[GGA-PBEsol] Ba₃Au₂ (R3̄), biaxially strained by +2% in the (0001) plane: volume per atom = 36.7 Å³ per atom
[GGA-PBE] cubic KTO, biaxially strained by +1% in the (001) plane: volume per atom = 13.3 Å³ per atom; vs experiment: unstrained KTaO3 (Pm-3m): volume = 12.69 Å³/atom (298 K, diffraction)
[PBE+U] Rb₂K₂V₅O₁₂ (P3̄m1): volume per atom = 12.9 Å³ per atom
[rev-vdW-DF2] SeMoO₆ (Amm2): volume per atom = 13.0 Å³ per atom
[r²SCAN+D3(BJ)-ATM] SnSSe (P2/m), +3% uniaxial deformation along [001]: volume per atom = 25.3 Å³ per atom
[GGA-PBE] Ge2SSe (R-3m), at 2 GPa: volume per atom = 20.6 Å³ per atom
[GGA-PBEsol] Sr₂RuNbO₆ (P4/mmm): volume per atom = 12.5 Å³ per atom
[PET-MAD-S 1.6 (machine-learned potential)] TaWAl₆ (C2/m): volume per atom = 15.2 Å³ per atom
[GGA-PBE] YGaAlN3 (Cm): volume per atom = 13.1 Å³ per atom
[GGA-PBEsol] Sr2SnRuO6 (I4/m): volume per atom = 12.6 Å³ per atom
[MEAM (force field)] aluminum nitride (Fm3̄m), at a pressure of 10 GPa: volume per atom = 8.3 Å³ per atom; vs experiment: AlN (P63mc) at ambient pressure: volume = 10.43 Å³/atom (diffraction)
[revPBE] hafnium diselenide (P4₂/nmc), at a pressure of 0.5 GPa: volume per atom = 24.2 Å³ per atom
[r²SCAN+D3(BJ)] ScB₅N₆ (P6̄2m): volume per atom = 9.5 Å³ per atom
[PET-OMat-S (machine-learned potential)] BST50 (Fm3̄m), +0.8% uniaxial deformation along [001]: volume per atom = 12.8 Å³ per atom
[r²SCAN] VTiSi (F4̄3m) (remark: doubtful): volume per atom = 18.2 Å³ per atom
[PBE+D3(BJ)] VSnS₃Se (P2₁/m): volume per atom = 20.4 Å³ per atom
[GGA-PBEsol] Nb₂TiVO₈ (Cm), -1.5% uniaxial deformation along [010]: volume per atom = 12.5 Å³ per atom
[CHGNet 0.3.0 (machine-learned potential)] VTaSe₄ (Cmmm), -1.5% uniaxial deformation along [001]: volume per atom = 22.6 Å³ per atom
[rev-vdW-DF2] 2H-molybdenum ditelluride (P6₃/mmc): volume per atom = 25.4 Å³ per atom; vs experiment: volume = 24.96 Å³/atom (diffraction)
[PBE+U] Ca₂MnGaF₉ (P2₁): volume per atom = 13.9 Å³ per atom
[GGA-PBEsol] W₂GeSi₃ (Cmmm): volume per atom = 13.7 Å³ per atom
[GGA-PBE] Ga₂SbAs (R3m): volume per atom = 27.3 Å³ per atom
[LDA] Rb₂Li₂AsBr (R3m): volume per atom = 33.9 Å³ per atom
[MACE-MPA-0 (machine-learned potential)] Sr2NbAuO6 (Fm-3m): volume per atom = 14.1 Å³ per atom
[GGA-PBE] iron platinum (Pm3̄m) (remark: not the ground state): volume per atom = 14.3 Å³ per atom; vs experiment: FePt (P4/mmm): volume = 13.70 Å³/atom (diffraction)
[GGA-PBE] Pt₂AuAg (P2/m): volume per atom = 16.5 Å³ per atom
[PET-OMAD-S (machine-learned potential)] SrAgSF (P4/nmm), -1.2% uniaxial deformation along [001]: volume per atom = 18.1 Å³ per atom
[LDA] rock-salt sodium hydride, +1.2% uniaxial deformation along [001]: volume per atom = 13.1 Å³ per atom; vs experiment: unstrained NaH (Fm-3m): volume = 14.53 Å³/atom (diffraction)
[PET-OMAD-S+D3(BJ) (machine-learned potential)] Pb₂AlTaO₆ (P4/mmm), biaxially strained by +0.5% in the (001) plane: volume per atom = 12.0 Å³ per atom
[PET-OMat-S (machine-learned potential)] Sc₈InGaAl₂N₁₂ (P1̄): volume per atom = 11.0 Å³ per atom
[rev-vdW-DF2] Nb3Ru3SnGeSi2 (Pm): volume per atom = 17.2 Å³ per atom
[MACE-MPA-0+D3(BJ) (machine-learned potential)] Yb₂SO (P4/mmm): volume per atom = 17.4 Å³ per atom